First-principles data

germanium(IV) oxide [P1] by HSE06 hybrid DFT -> average volume per atom 19.9 Å^3/atom; vs lab value: GeO2 (P42/mnm): volume 9.20 Å³/atom (diffraction)
Al<sub>2</sub>GaScN<sub>4</sub> [Pmm2], +1.5% (001) biaxial strain by DFT (PBEsol) -> average volume per atom 11.7 Å^3/atom
CdI2-type hafnium(IV) selenide by r²SCAN+rVV10 -> average volume per atom 25.2 Å^3/atom
NbMoSeTe3 [P3m1] by rVV10 -> average volume per atom 26.1 Å^3/atom
La2Ru2GeSi [P4mm], at 2 GPa by r2SCAN meta-GGA -> average volume per atom 21.3 Å^3/atom
Mo<sub>2</sub>VTiO<sub>6</sub> [R3], +3.6% (0001) biaxial strain by r2SCAN meta-GGA (remark: doubtful: the cells may be in different spin or electronic states, so their differences needn't come from the stated change) -> average volume per atom 10.9 Å^3/atom
PtBaSi<sub>3</sub> [I4mm] by DFT (PBEsol) -> average volume per atom 19.2 Å^3/atom
Al7In [Fm-3m] by SOGGA -> average volume per atom 17.2 Å^3/atom
Ga<sub>3</sub>RuSr [I4mm] by AM05 -> average volume per atom 20.0 Å^3/atom
Ga<sub>2</sub>Cd<sub>2</sub>CaN<sub>4</sub> [Cm] by PET-OMat-S (machine-learned potential) -> average volume per atom 14.3 Å^3/atom
PtTa<sub>3</sub>Hf<sub>2</sub> [R-3m] by HSE06 hybrid DFT -> average volume per atom 19.2 Å^3/atom
Pd<sub>6</sub>WMg [P4/mmm] by r2SCAN meta-GGA -> average volume per atom 15.0 Å^3/atom
WRbCs<sub>2</sub>F<sub>6</sub> [Fm-3m] by PET-MAD-S 1.6 (machine-learned potential) -> average volume per atom 20.5 Å^3/atom
PdSbAs [Pmn2<sub>1</sub>], +1.6% (001) biaxial strain by DFT-LDA -> average volume per atom 20.9 Å^3/atom
HgP2 [Pna21], +0.75% uniaxial strain along [001] by optB88-vdW -> average volume per atom 23.4 Å^3/atom
VCsOBr<sub>2</sub>Cl<sub>2</sub> [C2] by mBEEF -> average volume per atom 32.2 Å^3/atom